Computed values

r2SCAN+rVV10 gives NiGeSb [P21/c] a spectral bandwidth of optical hyperbolicity of 0.00 eV, a chroma of 1, a L* value of 82, an a* of 1, a CIE b* of -1 and a minimum plasma energy over polarizations of 2.15 eV.
r2SCAN0 predicts that Y2Ge2O7 [P43212] has a mean atomic volume of 12.9 Å3/atom. In the lab, it shows a volume of 13.02 Å³/atom (diffraction).
PBEsol with the coupling to phonons gives Hf3CSb [Cmcm] a Sommerfeld constant γ of 6.18 mJ/(mol K²).
r2SCAN with the gap of HSE06, with independent particles predicts that Dion–Jacobson RbSr2Nb3O10 has a highest principal refractive index n_max (450 nm) of 2.14.
r2SCAN's bands fitted to HSE06's (with spin-orbit coupling) gives trigonal AgScSe2 [P-3m1, no. 164] a HSE06+SOC band gap of the bands used of 1.38 eV.
Boltzmann equation in PET-MAD, on a structure that the potential relaxed and DFT didn't gives In2GeTe [I-42d] (temperature: 300) a κC/(κP + κC) at 300 K (phonon BTE, ML potential) of 1.65 %, a four-phonon scattering fraction for heat-carrying phonons at 300 K (BTE, MLIP) of 24.2 %, a phonon mean free path at which the normalized cumulative κL reaches 0.5 (BTE with an MLFF, T = 300 K) of 94.9 nm, an a-axis lattice thermal conductivity at 300 K (BTE, machine-learned potential) of 4.93 W/(m·K), a phononic thermal conductivity κph parallel to the crystallographic b axis at 300 K from the BTE with a machine learning potential (MLP) of 4.93 W/(m·K) and a c-axis κ_lat at 300 K from Boltzmann transport with a machine-learned force field of 4.42 W/(m·K).
strained cells' stresses (r2SCAN+rVV10) gives triclinic BaGa2SiSe6 [P1, no. 1] an AMSET input longitudinal modulus of 58 GPa.
HSE06+D3 predicts that monoclinic SbPOF8 [P2_1/c, no. 14] has a calculated bandgap of 7.65 eV.
r2SCAN+rVV10 gives cubic CuIn2Se4 [Fd-3m, no. 227] a minimum plasma energy over polarizations of 2.23 eV, an intermediate principal plasma energy normalized to the largest of 1, a solar absorption efficiency of a flat surface of 68 %, a daylight transmittance at a film thickness of 10 nm of 77 %, a negative of the ratio of the real to the imaginary part of the permittivity at 633 nm of 0.00 and a power reflection coefficient at 633 nm of 16 %.
r2SCAN+rVV10, at 300 K with vibrations predicts that ZnAlPS [R3m] has a mean atomic volume at T = 300 K (r²SCAN, lattice vibrations included) of 20.03 Å3/atom.
r²SCAN gives tetragonal Mg2SnGeP4 [I-4, no. 82] a crystal density of 3.22 g/cc, an energy relative to competing phases of 7 meV/atom and a cohesive energy of 3.42 eV/atom.
the Bethe-Salpeter equation for an X-ray absorption spectrum (on r2SCAN's bands) predicts that tetragonal NaLi3(NH2)4 [I-4, no. 82] has a X-ray absorption cross section at the first maximum of the nitrogen K edge from the Bethe–Salpeter equation of 1.35 Mb.